Simulation summary

PBEsol+D3 run on zinc-blende ZnS (space group F-43m) finished: mean atomic volume = 19.1 Å³ per atom [measured: volume = 20.51 Å³/atom (diffraction)]
DFT (PBEsol) run on WMo2 (space group No. 69) finished: mean atomic volume = 15.4 Å³ per atom
PET-MAD-S 1.6 (machine-learned potential) run on Ir3Te2Se4 (space group No. 8) finished: mean atomic volume = 21.1 Å³ per atom
PBE+D3(BJ) run on tellurium (space group No. 5) finished: mean atomic volume = 32.1 Å³ per atom [measured: Te (P3121): volume = 33.99 Å³/atom (diffraction)]
PBEsol+D3(BJ) run on In4GaSb2As3 (space group No. 8) finished: mean atomic volume = 29.0 Å³ per atom
DFT (PBEsol) run on ordered InSb0.75As0.25 (space group No. 121) finished: mean atomic volume = 25.6 Å³ per atom
PET-MAD-S 1.6 (machine-learned potential) run on PtPdSi2 (space group No. 31) finished: mean atomic volume = 14.9 Å³ per atom
DFT (PBEsol) run on Na6ZnSn2 (space group No. 12) finished: mean atomic volume = 27.5 Å³ per atom [measured: volume = 28.26 Å³/atom (293 K, diffraction)]
MACE-MPA-0 (machine-learned potential) run on LaYTa2O8 (space group No. 3) finished: mean atomic volume = 13.4 Å³ per atom
DFT (PBE) run on ZrPtSn (space group F-43m) finished: mean atomic volume = 22.0 Å³ per atom
CHGNet 0.3.0 (machine-learned potential) run on AlGa3N4 (space group Pm-3m) finished: mean atomic volume = 9.5 Å³ per atom
DFT (PBEsol) run on Mg2CdPbF8 (space group No. 139) finished: mean atomic volume = 12.5 Å³ per atom
DFT (LDA) run on rutile germanium dioxide finished: mean atomic volume = 9.1 Å³ per atom [measured: volume = 9.26 Å³/atom (diffraction)]
DFT (PBEsol) run on ordered Ta0.5Nb0.5 (space group No. 166) finished: mean atomic volume = 17.5 Å³ per atom
MACE-MPA-0 (machine-learned potential) run on InAlO3 (space group No. 8) finished: mean atomic volume = 11.7 Å³ per atom
PBE+D3(BJ) run on W2Mo2Se6TeS (space group No. 156) finished: mean atomic volume = 20.0 Å³ per atom
rev-vdW-DF2 run on Mo4S2Se3Te3 (space group No. 6) finished: mean atomic volume = 21.8 Å³ per atom
MACE-MPA-0 (machine-learned potential) run on Si2CGe (space group R3m) finished: mean atomic volume = 15.7 Å³ per atom
DFT (r2SCAN) run on Sn8Ge4PbSi3 (space group No. 156) finished: mean atomic volume = 29.3 Å³ per atom
DFT (r2SCAN) run on KNaNiF6 (space group F-43m) finished: mean atomic volume = 13.1 Å³ per atom
SevenNet-l3i5 (machine-learned potential) run on YScAl2N4 (space group No. 65) finished: mean atomic volume = 11.2 Å³ per atom
PET-MAD-S 1.6 (machine-learned potential) run on Sn3PbC2Ge2 (space group No. 160) finished: mean atomic volume = 22.6 Å³ per atom
PET-OMat-S (machine-learned potential) run on K2PtS2 (space group Immm) finished: mean atomic volume = 25.0 Å³ per atom [measured: volume = 23.82 Å³/atom (diffraction)]
DFT (r2SCAN) run on calcium fluoride (space group No. 26) finished: mean atomic volume = 14.2 Å³ per atom [measured: CaF2 (Fm-3m): volume = 13.58 Å³/atom (diffraction)]